First-principles data

Calculations on TiMo$_2$C$_3$ [P-6m2] with r²SCAN yield a bulk elastic modulus of 332 GPa.
With r²SCAN, we obtain for a NiPtP$_4$(010) slab [P2$_1$/c] (spin polarization neglected) a γ$_{surf}$ of 1.4 J m⁻².
Calculations on a Ti$_2$GeO$_6$(100) slab [Pnnm] with r²SCAN yield a γ$_{surf}$ of 0.9 J m⁻².
With r2SCANh, we obtain for Sc$_2$WO$_6$ [Pbcn] a calculated band gap of 4.2 eV.
With r2SCAN with the gap of G0W0 from r2SCAN, with independent particles, we obtain for SrMg$_2$N$_2$ [P-3m1] (gap: G0W0, wavelength: 193, period: 100, width: 30, height: 150) a film refractive index at 193 nm of 2.29 and an imaginary refractive index k of the film at 193 nm of 1.01.
Calculations on LiBF$_4$ (lithium fluoroborate) [Cmcm] with r2SCAN+rVV10 yield a volume of 10 Å3/atom. Experiment gives LiBF4 (P3121) a volume of 12.67 Å³/atom (200 K, diffraction).
With HSE06, we obtain for K$_3$Bi$_3$Ti$_4$V$_2$O$_{18}$ [P2] a calculated band gap of 3.4 eV.
With r²SCAN, we obtain for KZn2ScO4 [R-3m] (temperature: 300) a largest eigenvalue of κ$_{lat}$ (r2SCAN, phonon BTE, T = 300 K) of 17.00 W/(m·K), an isotopically pure average lattice thermal conductivity at 300 K (r2SCAN, BTE) of 14.16 W/(m·K), a relative weight of four-phonon processes in the scattering of heat-conducting phonons at 300 K (r2SCAN Boltzmann transport) of 7.1 %, a MFP below which phonons contribute 50% of κ$_{lat}$ at 300 K (r²SCAN, BTE) of 28.6 nm, a lattice thermal conductivity κ$_a$ at 300 K from r2SCAN BTE calculations of 17.00 W/(m·K) and a b-axis lattice thermal conductivity at 300 K from the Boltzmann transport equation with r2SCAN of 17.00 W/(m·K).
Calculations on CaNiO$_3$ [Cmcm] with r²SCAN yield a volume of 10 Å3/atom.
Calculations on the (210) surface of BaSnGe [Pnma] with r²SCAN yield a γ$_{surf}$ of 0.4 J m⁻².
With r²SCAN, we obtain for Ti$_4$C$_3$ [C2/m] a net magnetization of 0.0 Bohr magnetons per atom.
Calculations on CaHf$_3$N$_4$ [Pm-3m] with r²SCAN yield a volume of 12 Å3/atom.
Calculations on Na$_2$MgSi [F-43m] with HSE06+D3 yield an E$_f$ of -0.1 eV/atom.
Calculations on Ba$_4$Tc$_6$O$_{19}$ [I23] with r²SCAN yield a D$_{calc}$ of 5.81 g/cm³, an energy relative to competing phases of 55 meV atom⁻¹ and a cohesive energy E$_c$ of 5.55 eV/atom.
With r²SCAN, we obtain for Gd$_3$O$_3$N [P-31m] a modulus of rigidity of 52 GPa and a Young modulus of 136 GPa.
With r2SCAN+rVV10, we obtain for HgW2Se4 [P-3m1] a volume of 22 Å3/atom.
With HSE06, we obtain for chalcopyrite TlAgS$_2$ (temperature: 300) a lattice part of the thermal conductivity parallel to c at 300 K (Boltzmann transport theory, HSE06 hybrid DFT) of 2.44 W/(m·K).
Calculations on Ba$_8$Be$_{24}$O$_{31}$ [P-6] with r²SCAN yield a D$_{calc}$ of 4.34 g/cm³, an energy relative to competing phases of 32 meV atom⁻¹ and a cohesive energy E$_c$ of 5.98 eV/atom.
With r²SCAN, we obtain for (BF$_3$)(SeOF$_2$)(CF$_4$)$_2$ [P1] an electronic contribution to the dielectric constant from r2SCAN of 1.78.
Calculations on Mg$_2$Cu$_3$Ga [R-3m] with r²SCAN yield an E$_f$ of -0.2 eV/atom.
Calculations on HgCdO2 [C2/m] with DD-RSH-CAM with spin-orbit coupling yield a calculated band gap of 2.7 eV.
Calculations on Zr$_3$Mo$_2$Ge$_3$ [P6$_3$/mcm] with r²SCAN yield an E$_f$ of -0.6 eV/atom.
With r2SCAN+U, we obtain for Cu3PdO4 [Cmmm] an E$_f$ of -0.8 eV/atom.
Calculations on a normal spinel magnesium orthostannate(210) slab [Fd-3m] with r²SCAN yield a γ$_{surf}$ of 1.8 J m⁻².